Calculations on monoclinic C11H18INO6 [P21] with r2SCAN+rVV10 yield an average Bader volume of C of 7.3 Å3, an average Bader volume of H of 6.1 Å3, an average Bader volume of O of 15.0 Å3, an average Bader volume of N of 13.2 Å3 and an average Bader volume of I of 47.6 Å3.
Experimentally, YbCo2Si2 (I4/mmm) has an ordered moment of 1.42 μB (for Yb, 0.43 K, neutron powder diffraction). Calculations on tetragonal YbCo2Si2 [I4/mmm] with r2SCAN meta-GGA yield an Yb magnetic moment of 0.34 μB.
Calculations on Hf2RhCu3 [P4mm] with r2SCAN meta-GGA yield a closest Cu–Cu contact distance of 2.66 angstrom, a shortest Hf–Cu bond length of 2.66 angstrom and a shortest Hf–Rh bond length of 2.71 angstrom.
Calculations on cubic Cs2AgLuCl6 [Fm-3m] with r2SCAN+rVV10 shifted to the HSE06 gap yield a refractive index in the long-wavelength limit of 1.76, an ion-clamped dielectric constant of 3.08, a real refractive index (589 nm) of 1.78, an Abbe no. of 43, a lowest photon energy with direct absorption coefficient α_dir ≥ 1 μm⁻¹ of 5.82 eV and a calculated absorption edge offset above E_g of 0.58 eV.
Calculations on monoclinic ZnTiSb2O6 [Pm] with HSE06 hybrid DFT yield a calculated bandgap energy of 3.92 eV.
With r2SCAN meta-GGA, we obtain for Ti6RhSb2 [P-62m] a CIELAB lightness L* of 77, a CIELAB red-green coordinate a* of 4, a b* (CIELAB color) of 2 and a CIELAB chroma C* of 5.
With r2SCAN meta-GGA, we obtain for orthorhombic Ca2GaAlO5 [Ima2] an electron effective mass m_e* along the a direction of 0.46 m₀, an electron effective mass along the c axis of 0.46 m₀ and a m_e* along b of 0.50 m₀.
In experiments on C34H22S4 (C2/m), the volume is 11.16 Å³/atom (150 K, diffraction). Calculations on monoclinic C34H22S4 [C2/m] with r2SCAN+rVV10 yield a V/N of 10.8 A^3/atom.
With r2SCAN+U, we obtain for monoclinic KV6O11 [P21] a m_e* along b of 4.9 m₀, a conduction-band effective mass at 5° from the a axis of 6.3 m₀ and an electron mass 5° off the ab-plane normal of 12 m₀.
With r2SCAN meta-GGA, we obtain for AgB2O4 [I-42d] a magnetic moment of 0.10 μB/atom.
With r2SCAN+rVV10, we obtain for KPd2Bi2 [C2/m] a partial DOS of Pd 4d states at E_F per eV and Pd atom of 0.32, a partial DOS of Bi 6s states at E_F per eV and Bi atom of 0.038 and a partial DOS of Bi 6p states at E_F per eV and Bi atom of 0.74.
Calculations on MgZrAu4 [Cmmm] with r2SCAN meta-GGA yield an average interband ε₂ between 800 and 2500 nm of 18.
Calculations on rhombohedral La4PtAg2In [R-3m] with r2SCAN meta-GGA yield an Im ε_inter at ħω = 0.5 eV of 51, an Im ε_inter at ħω = 0.75 eV of 41, an Im ε_inter at ħω = 1 eV of 38, an Im ε_inter at ħω = 1.25 eV of 26, an Im ε_inter at ħω = 1.5 eV of 18 and an Im ε_inter at ħω = 2 eV of 17.
With r2SCAN+U, we obtain for YCu3Pt4O12 [Im-3] a saturation magnetization of 0.12 T and a spin polarization of the density of states at the Fermi level of -61 %.
Calculations on monoclinic Ca2Ru2Si2C [C2/m] with r2SCAN meta-GGA yield a magnitude of C_Q(Ru) of 17.7 MHz, a highest nuclear quadrupole resonance frequency of ruthenium of 4.85 MHz, a zz component of the Si electric-field-gradient tensor in its principal axis system of 3.47 ×10²¹ V/m², a η_Q(Si) of 0.77, a zz component of the C electric-field-gradient tensor in its principal axis system of -3.43 ×10²¹ V/m² and a η_Q(C) of 0.51.
With r2SCAN meta-GGA, we obtain for hexagonal La3AlVS7 [P63] an energy separation to the next valence band of the same spin of 0.19 eV.